PdCu$_2$Al$_3$ (P4/mmm), +0.8% biaxial strain in the (001) plane
functional: revTPSS
calculated band gap E$_g$: 0.00 eV

BaZn2Si (P63/mmc)
functional: r2SCAN
polycrystalline transverse sound velocity: 2.000 km/s
Debye temperature from elastic constants: 232.4 K

CuBeSe$_2$ (I-42d), -0.5% uniaxial strain along [110]
functional: PBEsol+DMFT
highest long-lived on-site d-electron moment in the paramagnetic (PM) phase: 0.034 Bohr magnetons
largest equal-time local magnetic moment of any d shell: 0.453 Bohr magnetons
QP mass enhancement: 1.019

CO$_2$ (R-3c)
functional: PET-OMAD-S+D3(BJ) (machine-learned potential)
remark: without LO-TO splitting
maximum zone-center phonon frequency (no LO-TO splitting): 2380 cm-1
experiment: CO2 (alpha-CO2 (cubic), Pa-3): highest zone-centre phonon 2344 cm⁻¹ (film, 65 K, infrared transmission spectroscopy)

CsRbPdSe2 (C2/m), C2/m order with 71% unlike pairs
functional: r2SCAN
average volume per atom: 31.3 Å³/atom

Ca$_2$Pt (Fm-3m)
functional: r2SCAN
average volume per atom: 27.9 Å³/atom

MnFeCoNi (I-4m2), at 3 GPa
functional: LDA
average DOS within approximately ±0.2 eV of the Fermi level: 1.315 states/eV per atom
Fermi velocity averaged over the Fermi surface: 2.336 10⁵ m/s
spin polarisation in the vicinity of the Fermi level: 17.37 %
largest single-site spin moment (m$_{max}$): 1.613 Bohr magnetons
MCA energy (positive for easy-axis anisotropy): 0.024 meV atom⁻¹
uniaxial magnetocrystalline anisotropy constant K$_u$ (positive for easy axis): 0.388 MJ/m³

SiSe2 (P-3m1), +1.5% biaxial strain in the (0001) plane
functional: r2SCAN+D3(BJ)
calculated band gap E$_g$: 0.81 eV
experiment: unstrained SiSe2 (phase not stated): band gap 2.4 eV

AgSnAs (C2)
functional: OFR2
average volume per atom: 24.3 Å³/atom

Kr (Fm-3m)
functional: HSE06+D3
threshold energy for strong absorption (10 per micrometer): 9.211 eV
R at 589 nm: 2.300 %
refractive index at 589 nm: 1.357
589 nm extinction coefficient: 0.000
refractive index at 193 nm: 1.435
193 nm extinction coefficient: 0.000
experiment: Kr (solid, Fm-3m): refractive index 1.346 (at 546.1 nm, solid at the triple point)

Li$_4$TiS$_4$ (I-42m)
functional: WC
Debye temperature from elastic constants: 311.8 K

Co$_5$Ni$_6$Al (Immm)
functional: PBEsol
average DOS within approximately ±0.4 eV of the Fermi level: 1.096 states/eV per atom
spin polarisation in the vicinity of the Fermi level: -62.68 %
largest single-site spin moment (m$_{max}$): 1.722 Bohr magnetons